DFT results

crystal & symmetry & case & theory & remark & result & experiment \\
\hline
FeCuBaF$_{6}$ & P$\bar{1}$ & - & r2SCAN+U & the magnetic order is undecided & maximum on-site magnetic moment 4.05 μB; μ_0M_s 0.05 T; abs(P(E$_{F}$)) 27 %; energy gain of the FM state over the most stable alternative spin configuration -11 meV per magnetic atom & - \\
NiCuF$_{8}$ & Imm2 & - & derived from the RPA on formation and cohesion (on r2SCAN's orbitals) & - & RPA-calculated energy of formation per atom of fluorine -1.34 eV & - \\
Mn$_{2}$SeS & P$\bar{6}$m2 & - & DFT (r2SCAN) & - & maximum on-site magnetic moment 4.27 μB; μ_0M_s 0.00 T; energy gain of the FM state over the most stable alternative spin configuration -199 meV per magnetic atom & - \\
MoZn$_{2}$O$_{5}$ & Pnnm & - & DFT (r2SCAN) & - & average volume per atom 15 A^3/atom & - \\
Ti$_{3}$YNa$_{4}$Se$_{8}$ & R$\bar{3}$m & - & DFT (r2SCAN) & - & average volume per atom 23 A^3/atom & - \\
NbBiSrO$_{5}$ & Pnma & - & r2SCAN+rVV10 & - & calculated minimum direct band gap 3.34 eV & - \\
ScGa2N3 & P3m1 & no spin & DFT (r2SCAN) & - & calculated E$_{g}$ 2.1 eV & - \\
NbBiO$_{4}$ & C2/c & - & r2SCAN+rVV10 & - & formation energy -2.3 eV per atom & - \\
MoV$_{2}$O$_{7}$ & Cc & - & r2SCAN+U+rVV10 & - & density 4.89 g/cm3 & - \\
BaWSe4 & Pnma & (211) surface & r2SCAN+rVV10 & perhaps lowered by a distortion & surface energy σ 0.3 J/m² & - \\
Au$_{5}$Ge$_{3}$F & P1 & - & DFT (r2SCAN) & - & formation energy -0.3 eV per atom & - \\
(101)-oriented AgPd$_{2}$Ni surface & P4/mmm & - & DFT (r2SCAN) & - & surface energy σ 1.5 J/m² & - \\
VAlO$_{4}$ & P3$_{1}$21 & - & r2SCAN+rVV10 & - & average volume per atom 15 A^3/atom & - \\
Ga & Cmcm & - & DFT (r2SCAN) & - & formation energy 0.0 eV per atom & - \\
Sc$_{2}$SbTe$_{5}$ & P2/m & - & r2SCAN+rVV10 & - & formation energy -0.9 eV per atom & - \\
Zn3MoO6 & P-421m & - & DFT (r2SCAN) & - & average volume per atom 11 A^3/atom & - \\
Mn$_{12}$Ti$_{12}$C$_{5}$ & F$\bar{4}$3m & - & DFT (r2SCAN) & the magnetic order is undecided & net magnetic moment μ 0.3 μB/atom & - \\
Be$_{4}$ScC$_{2}$N & R3m & - & r2SCANh & - & average volume per atom 8 A^3/atom & - \\
SiN$_{2}$O$_{7}$ & P$\bar{1}$ & - & r2SCAN+rVV10 & the magnetic order is undecided & net magnetic moment μ 0.1 μB/atom & - \\
LaBaO$_{2}$ & P2$_{1}$/m & - & DFT (r2SCAN) & - & density 5.61 g/cm3; E$_{hull}$ (compound itself excluded from the hull) 41 meV per atom; E$_{coh}$ per atom 5.87 eV per atom; total density of states (TDOS) at E$_{F}$ 0.05 per eV per atom & - \\
AgGeF$_{3}$ & P3 & - & DFT (r2SCAN) & - & formation energy -1.9 eV per atom & - \\
TeS2 & P2/c & (001) surface & r2SCAN+D4 & - & surface energy σ 0.1 J/m² & - \\
Fe3TiO6 & P1 & - & r2SCAN+U & - & bulk modulus 201 GPa & - \\
FeGeF$_{7}$ & Pnna & - & r2SCAN+U+rVV10 & - & net magnetic moment μ 0.0 μB/atom & - \\
GaY$_{4}$N$_{5}$ & Pmn2$_{1}$ & - & DFT (r2SCAN) & - & formation energy -1.7 eV per atom & - \\
V$_{3}$Ti$_{2}$P$_{5}$ & P$\bar{6}$m2 & - & r2SCAN+rVV10 & - & average volume per atom 15 A^3/atom & - \\
Zr$_{7}$C$_{2}$ & R3m & - & DFT (r2SCAN) & - & formation energy -0.5 eV per atom & - \\
Zn5Se4S & R3m & - & hybrid DFT (HSE06) & - & calculated E$_{g}$ 2.5 eV & ZnS0.2Se0.8 (P63mc): band gap 2.84 eV (nanostructure, UV-vis absorption edge) \\
Ag$_{2}$Ti$_{3}$Ge$_{3}$ & C2/m & - & DFT (r2SCAN) & - & average volume per atom 16 A^3/atom & - \\
RhSCl & P6$_{3}$mc & - & hybrid DFT (HSE06) & - & calculated E$_{g}$ 2.6 eV & - \\
Zr$_{2}$Te$_{3}$F$_{2}$ & C2/m & - & r2SCAN+rVV10 & - & formation energy -2.0 eV per atom & - \\
Ni$_{3}$CoMn$_{3}$Mg & Pmmm & - & DFT (r2SCAN) & - & density 7.10 g/cm3; E$_{hull}$ (compound itself excluded from the hull) 19 meV per atom; E$_{coh}$ per atom 3.99 eV per atom; total density of states (TDOS) at E$_{F}$ 0.18 per eV per atom & - \\